Calculated properties

PtCuAl3 (P3m1)
functional: PBE
bulk modulus: 124 GPa

CdIn4As4S(11-20) surface (R3m), d_slab = 6.5 Å
functional: HSE06
electron affinity: 4.15 eV

Pb8TeSSe6 (P2/m)
functional: GFN1-xTB (tight binding)
bulk modulus: 98 GPa

ZnAsS (Pnma)
functional: PBEsol
density of states within about 0.4 eV of the Fermi level: 0.213 states/eV per atom

ordered Si0.5Ge0.5(11-20) surface (P3m1), slab thickness 5.9 Å, H-passivated
functional: HSE06@PBE
calculated smallest direct gap: 2.106 eV

ordered MnSi0.5Ge0.5(100) surface (P21), d_slab = 4.6 Å
functional: PBE
mean distance to the nearest neighbour: 2.411 Å
distance between the film's outermost nuclei: 3.338 Å
shortest distance between two atoms: 2.365 Å

CdSnAs2 (R-3m), Cd-site Zn (ZnCd), sublattice concentration 1/7
functional: r2SCAN
density of states within about 0.4 eV of the Fermi level: 0.473 states/eV per atom

RuRhCoAl3 (Amm2)
functional: LDA
remark: doubtful: it includes the strain energy of another functional's geometry
energy of formation: -0.83 eV per atom

ThCr2Si2-type ScCo2Si2(100) surface, d_slab = 5.6 Å
functional: PBEsol
surface energy: 2.56 J/m²

ordered YSc0.5In0.5N2(100) surface (I-4m2), d_slab = 12.0 Å
functional: PBE
mean distance to the nearest neighbour: 2.293 Å
distance between the film's outermost nuclei: 9.671 Å
shortest distance between two atoms: 2.195 Å

L12 Fe3Pt(111) surface (Pm-3m), d_slab = 4.2 Å
functional: PBEsol
net moment: 2.21 μB per atom

Ba2LaCu2TaO8 (P4/mmm), neutral O vacancy (next to 2 Ta), 28-atom cell, from the pure elements
functional: MACE-MPA-0 (machine-learned potential)
defect formation energy: 4.17 eV

ScInAlN3(010) surface (Imm2), d_slab = 8.9 Å
functional: LAK
calculated smallest direct gap: 2.090 eV

ordered Ba0.5Ca0.5Mg4Y (P3m1)
functional: PET-MAD-S 1.6 (machine-learned potential)
volume: 28.6 Å³ per atom

Ag2In5, (001) film, about 7 Å thick ({210} on the underlying cubic axes)
functional: r2SCAN
work function: 4.28 eV

AlB2-type MnB2 (P6/mmm)
functional: AM05
density of states within about 0.4 eV of the Fermi level: 0.273 states/eV per atom
largest spin moment on one atom: 2.186 μB
experiment: ordered moment 2.6 μB (for Mn, 77 K)

Nb3MoCrN5 (P3m1), N-site S (SN) (site 3 of 5), 5% S doping
functional: PBEsol
density of states within about 0.4 eV of the Fermi level: 0.446 states/eV per atom

CaMn2Se4 (Fd-3m)
functional: MACE-MPA-0 (machine-learned potential)
remark: not the ground state
shear modulus (Hill average): 6.21 GPa
Young's modulus (Hill average): 18.01 GPa
elastic constant C11: 60.76 GPa
elastic constant C12: 59.11 GPa
elastic constant C44: 16.95 GPa
highest zone-centre vibration of the computed cell: 242.4 cm⁻¹

ordered Ge0.7Sn0.2Si0.1 (Imm2)
functional: GFN1-xTB (tight binding)
shear modulus (Hill average): 31.48 GPa
Young's modulus (Hill average): 82.07 GPa
highest zone-centre vibration of the computed cell: 321.5 cm⁻¹
energy of mixing from Ge7Si3 and Ge7Sn3 in the Cm structure: 5.849 meV/atom
Poisson's ratio (Hill average): 0.304
Vickers hardness (empirical estimate): 4.753 GPa

fcc Fe (Fm-3m), (001) surface, 3.5 Å film
functional: PBEsol
remark: not the ground state
net moment: 2.77 μB per atom

InTe (P63/mmc), atomically thin sheet, thickness of 2 layers
functional: r²SCAN+rVV10
calculated smallest direct gap: 1.495 eV
experiment: InTe (P63/mmc): band gap 2.1 eV (film, 1 layer, scanning tunnelling spectroscopy)

rock-salt NaBr (Fm-3m), Hg substituting for Na, 1 in 16
functional: PBE+D3(BJ)
net spin moment of the cell: 0.950 μB
largest spin moment on one atom: 0.401 μB

Au2Pb (C2/m), Au-site Cu (CuAu) (6-fold site), doped at 1 in 24, biaxially strained by +2.4% in the (110) plane
functional: PBEsol
lattice constant b: 5.759 Å

ZrSiO4 (I41/amd), (110) surface, 4.6 Å film
functional: LDA
calculated band gap: 3.93 eV
experiment: bulk ZrSiO4 (I41/amd): band gap 7.1 eV (estimate from synchrotron-excited luminescence spectra)